* rock-salt erbium antimonide, H_i defect: r2SCAN+rVV10 (remark: 4f moments left out) binding energy of one added H atom -0.99 eV, volume that one added H atom takes up -1.3 Å³, change of the cell's net moment with one H atom added 0.00 μB
* TlFe(BO3)2 (R-3): r2SCAN+U largest atomic moment 4.07 μB, magnetisation 0.00 T, lead of parallel spins over the best other order -13 meV per magnetic atom
* CuAlSi2As4 (P-42m): r2SCAN+rVV10 bulk modulus 84 GPa
* NaLaSiO4 (Pnma): HSE06 calculated band gap 5.64 eV
* Ta7Te4Se9 (R3): r2SCAN+rVV10 calculated band gap 0.10 eV
* OsSeS (P213): HSE06 calculated least direct gap 1.21 eV, calculated band gap with spin-orbit coupling 0.72 eV, density 10.40 g/cm³, energy above competing phases 21 meV/atom
* MoSiO5 (P4/n), (001) surface: r2SCAN+U+rVV10 surface energy 0.31 J/m2
* TlRhS2 (0001) (R-3m): r2SCAN+rVV10 surface energy 0.38 J/m2
* Yb3Al2Si3O12 (Ia-3d): r2SCAN calculated band gap 0.00 eV
* Pb2HfO6 (P42/mnm): r2SCAN+rVV10 net moment 0.00 μB/atom
* DyUO4 (I41/amd): HSE06 (remark: 4f levels left out) calculated least direct gap 2.70 eV
* α-PbO2-type SnO2 (Pbcn): r2SCAN+rVV10 calculated least direct gap 2.13 eV; vs lab value: SnO2 (Pbcn): band gap = 3.74 eV (film, optical transmission)
* Li2Mg3Hg3SiS9 (010) (Cm): r2SCAN ionization energy 6.07 eV
* Ba3IrTe5 (P63/mcm): r2SCAN bulk modulus 31 GPa
* FeCo4 (I4/m): r2SCAN density 8.70 g/cm³, energy above competing phases 7 meV/atom, cohesive energy 4.80 eV/atom, states at Fermi level 0.73 per eV per atom
* molybdenum trioxide (P63): HSE06 calculated least direct gap 3.40 eV; vs lab value: MoO3 (orthorhombic alpha-MoO3, Pnma): smallest direct gap = 3.2 eV (nanostructure, diffuse reflectance spectroscopy)
* Y3Hf2N5 (P63/mmc): r2SCAN surface energy of the lowest termination of the easiest face 1.62 J/m², work function of the lowest termination of the easiest face 3.61 eV
* TiNb2Co2NiSi3 (P3m1): r2SCAN net moment 0.00 μB/atom
* LaBi7Fe6(BO3)14 (R-3): HSE06 net moment 0.00 μB/atom
* silicon mononitride (Pnnm): DD-r2SCANH excess of the least direct gap over the band gap by DD-r2SCANH 0.68 eV
* NaCaSbO4 (P4122): r2SCAN energy of formation -2.22 eV/atom
* double perovskite Ba2ScTaO6, ion: H, by: interstitial, directions: 3: HSE06 (on a learned potential's structures, which DFT didn't relax again where its forces were small, with any size correction from that potential's own relaxations, and in HSE06's lattice) migration barrier for interstitial H in all three directions, by HSE06 0.50 eV
* Lu2OsAl3 (10-10) (P63/mmc): r2SCAN work function 3.25 eV
* BeIn15As15Se (Cm): HSEsol volume 26.9 Å³/atom